SiC (I-4m2), neutral O interstitial, under +1% of biaxial strain in the (001) plane, 32-atom cell, Si-rich
functional: SevenNet-0 (machine-learned potential)
energy of formation: 0.35 eV

LaYNb2O8 (C2), Mo substituting for Nb (site 2 of 2), on 1 of 4 sublattice sites
functional: DFT-PBE
net spin magnetisation per cell: 1 Bohr magnetons
maximum spin magnetic moment on a single atom: 0.880 Bohr magnetons

Si2CGe (11-20) surface (P3m1), 8.6-Å-thick slab
functional: DFT (LDA)
ionisation energy: 4.63 eV

Al4Te2SeS, nanosheet
functional: DFT-PBEsol
remark: doubtful
ionisation energy: 5.02 eV

Na2Au2TeSe (010) surface (Amm2), 7.0-Å-thick slab
functional: DFT-PBE
ionisation energy: 5.15 eV

chromium(III) fluoride (R-3c), neutral Cr self-interstitial, 32-atom host supercell
functional: DFT-PBE
largest displacement magnitude among host-lattice atoms: 0.182 Å

chalcopyrite AgInSe2 (I-42d), (110) surface, 8.8 Å film
functional: DFT-PBE
E_surf: 0.26 J m-2

ScGaAl2N4 (Pm), C substituting for N (next to 3 Al and 1 Sc), biaxially strained by +3% in the (010) plane ({11-20} in parent hexagonal indices), 1 out of 16 replaced
functional: PBE0
remark: doubtful
calculated maximum gap around the Fermi energy: 2.674 eV

InAlAsSb (P3m1), neutral Sb vacancy, 36 atoms per supercell, pure elements as reference
functional: MACE-MPA-0 (machine-learned potential)
energy of formation: 2.77 eV

V2WTi (110) surface (Fm-3m), 8.7-Å-thick slab
functional: WC
DOS near EF (about ±0.2 eV): 1.594 states/eV per atom

HfZrCN (R3m), neutral H in an interstitial position, 28-atom host supercell
functional: DFT (LDA)
largest displacement magnitude among host-lattice atoms: 0.093 Å

TiWAl6 (C2/m), (010) surface, 5.7 Å film
functional: DFT-PBE
work function: 4.38 eV

In3P2As (Pm)
functional: DFT-PBE
remark: doubtful: it includes the strain energy of another functional's geometry
formation energy per atom: -0.21 eV/atom

willemite-II Si3N4 (I-43d)
functional: PBE0+D4
calculated maximum gap around the Fermi energy: 6.278 eV
calculated occupied-unoccupied gap: 6.278 eV
expt.: Si3N4 (amorphous): band gap = 5.0 eV (approximate value)

Y2Sc2InN5 (C2/m)
functional: DFT-PBE
remark: without LO-TO splitting
ω_max(Γ): 578 cm^-1

WMoO6 (Amm2)
functional: rev-vdW-DF2
average volume per atom: 12.7 Å³ per atom

MoNi3 (100) surface (Pmmn), 4.1-Å-thick slab
functional: DFT (LDA)
E_surf: 2.69 J m-2

Na2Mn2AsSb (P4mm)
functional: DFT (LDA)
maximum spin magnetic moment on a single atom: 3.335 Bohr magnetons

C54 TiSi2 (Fddd), (001) surface, 8.5 Å film
functional: DFT (LDA)
remark: doubtful: it includes the strain energy of another functional's geometry
E_surf: 2.29 J m-2

SnGe4C (P3m1)
functional: DFT-PBEsol
average volume per atom: 20.9 Å³ per atom

ScPb2NbO6 (Amm2)
functional: DFT-PBEsol
calculated E_gap: 2.66 eV
expt.: ScPb2NbO6 (alloy, Pm-3m): band gap = 3.2 eV (optical absorption edge)

RhCuF8 (Imm2), (100) surface, 9.3 Å film
functional: DFT-PBEsol
net spin moment: 0.33 μB per atom

In2GaN3 (Imm2)
functional: DFT-PBEsol
lattice parameter a: 3.395 Å
lattice parameter b: 10.24 Å
c-axis lattice parameter: 4.838 Å

gallium(II) sulfide (P63mc), P substituting for S (site 1 of 4), on 1 of 24 sublattice sites
functional: r2SCAN+D4
calculated maximum gap around the Fermi energy: 1.229 eV
calculated occupied-unoccupied gap: 0.000 eV
expt.: undoped GaS (P63/mmc): band gap = 2.5 eV

Hg2ZnS2Se (11-20) surface (P3m1), 4.2-Å-thick slab
functional: HSE06+D4
CBM depth below vacuum: 3.89 eV

PdNi (Pmmn)
functional: DFT-PBE
remark: without LO-TO splitting
ω_max(Γ): 230 cm^-1

GePtS2Se2 (P2/m)
functional: DFT (LDA)
remark: doubtful: it includes the strain energy of another functional's geometry
formation energy per atom: -0.37 eV/atom

GaB2N3 (Imm2)
functional: HSE06@PBE
calculated E_gap: 4.23 eV

calcium, (110) thin film, ~14 Å thick, outermost Ca replaced by Ba
functional: AM05
DOS near EF (about ±0.2 eV): 1.548 states/eV per atom

Sn3GeSi2N8 (Pm)
functional: revPBE
remark: doubtful: it includes the strain energy of another functional's geometry
formation energy per atom: 0.07 eV/atom

Ta3Br8 (P-3m1), nanosheet, 1L
functional: PET-MAD-S 1.6 (machine-learned potential)
remark: doubtful: it includes the strain energy of another functional's geometry
formation energy per atom: -1.11 eV/atom

TiGeN2O (Cm), C substituting for N (4-fold site), 8.33% C substitution
functional: HSEsol
calculated maximum gap around the Fermi energy: 1.602 eV
calculated occupied-unoccupied gap: 1.580 eV
net spin magnetisation per cell: 1 Bohr magnetons
maximum spin magnetic moment on a single atom: 0.346 Bohr magnetons